Simulation summary

[revPBE] Zr2Rh2BiSb in R3m, (11-20) surface, 4.5 Å film: ionization potential = 3.93 eV
[PBE+D3(BJ)] HfSSe in P3m1, No. 156, neutral Hf vacancy (V_Hf), supercell size: 27 atoms: average outward relaxation of the first-neighbor shell around the defect = 0.195 Å, largest displacement of a host atom = 1.022 Å
[PET-MAD-S 1.6 (machine-learned potential)] anti-ThCr2Si2-type La2BiO2, Sb incorporated on the Bi sublattice (Sb_Bi), 1/5 substitution: ΔE_sub = -0.24 eV
[PBE+D3(BJ)] (001)-oriented AlCu surface in Pmmn, No. 59, thickness t = 10.3 Å: work function Φ = 4.21 eV
[PBE+D3(BJ)] chalcopyrite CuTlSe2 (remark: doubtful: it includes the strain energy of another functional's geometry): heat of formation = -0.17 eV per atom; vs measured: formation enthalpy -97.91 kJ/mol, or -0.2537 eV/atom (298 K, EMF with Cu4RbCl3I2 solid electrolyte)
[PW91] TaAl3, (100) film, about 8 Å thick, with In for the outermost Al: electronic density of states near the Fermi level (within about 0.2 eV) = 0.650 states/eV per atom
[PBE] MoSe2, P substituting for Se in a sheet, 7.14% P (remark: doubtful): total spin magnetic moment of the cell = 1 μ_B, largest local magnetic moment (spin contribution) = 0.450 μ_B
[PBE] scandia, (0001) film, approximately 7 Å thick, with Se on the outermost O sites: work function Φ = 4.81 eV